With r2SCAN+rVV10, we obtain for rock-salt ZrN (Fm-3m) (remark: doubtful) a mean Fermi velocity of 10.33 10⁵ m/s.

With LDA, we obtain for HfN (P63/mmc) (at 10 GPa) (remark: doubtful) a mean Fermi velocity of 5.160 10⁵ m/s.

With PBE, we obtain for NiCu (Pm3̄m, #221) a mean Fermi velocity of 2.211 10⁵ m/s and a largest spin moment on one atom of 0.207 μB.

Calculations on LiNi (Pm3̄m, #221) with PBE (remark: doubtful) yield a mean Fermi velocity of 3.569 10⁵ m/s.

Calculations on Ga₂Cu (P4/mmm, #123) with WC (remark: doubtful) yield a mean Fermi velocity of 10.63 10⁵ m/s.

With AM05, we obtain for Au (Im-3m) a mean Fermi velocity of 14.22 10⁵ m/s.

With LDA, we obtain for cupric iodide (P4/mmm, #123) a mean Fermi velocity of 6.435 10⁵ m/s, an elastic constant C11 of 103.8 GPa, an elastic constant C12 of 39.31 GPa, an elastic constant C13 of 1.82 GPa, an elastic constant C33 of 12.13 GPa and an elastic constant C44 of -1.70 GPa.

With PBEsol, we obtain for silicon (P6₃/mmc, #194) (remark: doubtful) a mean Fermi velocity of 14.11 10⁵ m/s.

Calculations on InAlNSb (R3m) with r²SCAN (remark: doubtful) yield a mean Fermi velocity of 5.216 10⁵ m/s.

Calculations on platinum ditelluride (P3̄m1, #164) with PBE+D3(BJ) (remark: doubtful) yield a mean Fermi velocity of 5.480 10⁵ m/s.

With PW91, we obtain for L12 PtFe3 (Pm-3m) (remark: doubtful) a mean Fermi velocity of 3.082 10⁵ m/s.

With r²SCAN, we obtain for L12 trinickel silicide a mean Fermi velocity of 1.718 10⁵ m/s.

With PBEsol, we obtain for hcp zirconium (remark: doubtful) a mean Fermi velocity of 3.083 10⁵ m/s.

Calculations on CsGe (Cmcm, #63) with PBE (remark: doubtful) yield a mean Fermi velocity of 2.615 10⁵ m/s.

With AM05, we obtain for manganese(II) telluride (P6₃/mmc, #194) ((0001)-plane biaxial strain: +2%, cell clamped out of plane) a mean Fermi velocity of 3.135 10⁵ m/s, a largest spin moment on one atom of 3.828 μB, an energy relative to the unstrained cell of 4.441 meV/atom and a mean in-plane stress, positive in tension of 1.753 GPa. When MnTe (P63/mmc) is measured, the ordered moment is 4.62 μB (for Mn, at 2 K, by neutron diffraction, on a single crystal).

With SCAN, we obtain for AuGaSe₂ (P3m1, #156) (remark: doubtful) a mean Fermi velocity of 3.121 10⁵ m/s.

Calculations on BaBi₂Pb (P4/mmm, #123) with r2SCAN+rVV10 (remark: doubtful) yield a mean Fermi velocity of 6.375 10⁵ m/s.

With r²SCAN, we obtain for hexagonal close-packed tin (at 3 GPa) (remark: doubtful) a mean Fermi velocity of 13.69 10⁵ m/s.

Calculations on W₂CoNi (P4/mmm, #123) (lattice fixed to that of Fe₂CoNi) with PBEsol (remark: doubtful) yield a mean Fermi velocity of 2.763 10⁵ m/s.

Calculations on In2NP (P-6m2) with PBE+D4 yield a mean Fermi velocity of 2.298 10⁵ m/s.

Calculations on gadolinium bismuthide (Fm3̄m, #225) with LDA yield a mean Fermi velocity of 7.239 10⁵ m/s and a largest spin moment on one atom of 7.041 μB.

Calculations on ordered Cd₀.₅Hg₀.₅Te (P6̄m2, #187) (relaxed from P6̄m2) with PBE yield a mean Fermi velocity of 2.782 10⁵ m/s.

Calculations on BaPtAl (P-6m2) with LAK (remark: doubtful) yield a mean Fermi velocity of 3.858 10⁵ m/s.

Calculations on InS (P63/mmc) with PBE (remark: doubtful) yield a mean Fermi velocity of 6.925 10⁵ m/s.